Simulation summary

formula  space group  functional  result  observed
hexagonal Hf₂Ta₃Ir  P6₃/mmc, #194  DFT-r2SCAN  g(E_F) 0.54 per eV per atom  -
cubic BaPdP  P2₁3, #198  DFT-r2SCAN  Fermi-level DOS projected onto Ba 5d orbitals (per eV per Ba atom) 0.24; Fermi-level DOS projected onto Pd 4d orbitals (per eV per Pd atom) 0.25; Fermi-level DOS projected onto P 3p orbitals (per eV per P atom) 0.36  -
Tl3Mg2Cl7  Cmmm  r²SCAN+rVV10  electric field gradient V_zz at Mg 0.55 ×10²¹ V/m²; electric field gradient asymmetry η at the magnesium nucleus 0.77; magnitude of C_Q(Mg) 2.64 MHz; Mg NQR frequency ν_NQR (highest line) 0.725 MHz  -
Chevrel phase InMo6Se8  R-3  DFT-r2SCAN  average Bader volume per In atom 24.9 Å^3; average Bader volume per Mo atom 14.2 Å^3; average Bader volume per Se atom 26.9 Å^3  -
Rb2Tl3I5  C2/m  r²SCAN+rVV10  nearest-neighbour bond length d(Tl–I) 3.38 Å; nearest-neighbour bond length d(Rb–I) 3.72 Å  -
trigonal Sr₂ZnMnO₂S₂  P3m1, #156  r²SCAN shifted to the HSE06 gap  zero-frequency electronic refractive index 2.06; electronic contribution to the dielectric constant 4.25; index of refraction at 589 nm 2.13; zero-frequency electronic birefringence Δn(0) 0.132; refractive-index anisotropy at 589 nm 0.164; ν_d 20  -
sinkankasite (MnAl(HPO₄)₂(OH)·6H₂O)  -  r²SCAN+U+rVV10  mean atomic volume 8.4 Å3/atom  volume = 8.69 Å³/atom (diffraction)
hexagonal ordered Sc₅Ge₁.₅Si₁.₅  P-62m, #189  DFT-r2SCAN  total magnetic moment per atom 0.00 Bohr magnetons per atom  -
monoclinic La₄SiAs₂Se  P2/m, #10  r²SCAN+rVV10  absorptive part of the interband relative permittivity at 3 eV 7.5; absorptive part of the interband relative permittivity at 5 eV 7.3  -
triclinic C₁₃H₁₆N₂O₆S  P1, #1  r²SCAN+rVV10  mean atomic volume 9.0 Å3/atom  -
orthorhombic MgGaF₅  P2₁2₁2₁, #19  DFT-r2SCAN  linear pressure coefficient of E_g 59.7 meV/GPa; computed band gap volume deformation potential -4.40 eV; computed logarithmic volume derivative of the minimum direct bandgap -4.47 eV; hydrostatic bulk modulus 73.8 GPa  -
monoclinic C₅H₆BiCl₄N  Cc, #9  r²SCAN+rVV10  K/G 3.48; longitudinal sound velocity v_L 2.68 km s⁻¹; shear wave velocity 1.22 km s⁻¹; average elastic wave velocity v_m 1.38 km s⁻¹; Debye temperature (Θ_D) 166 K; minimum lattice contribution to the thermal conductivity 0.47 W/(m·K)  -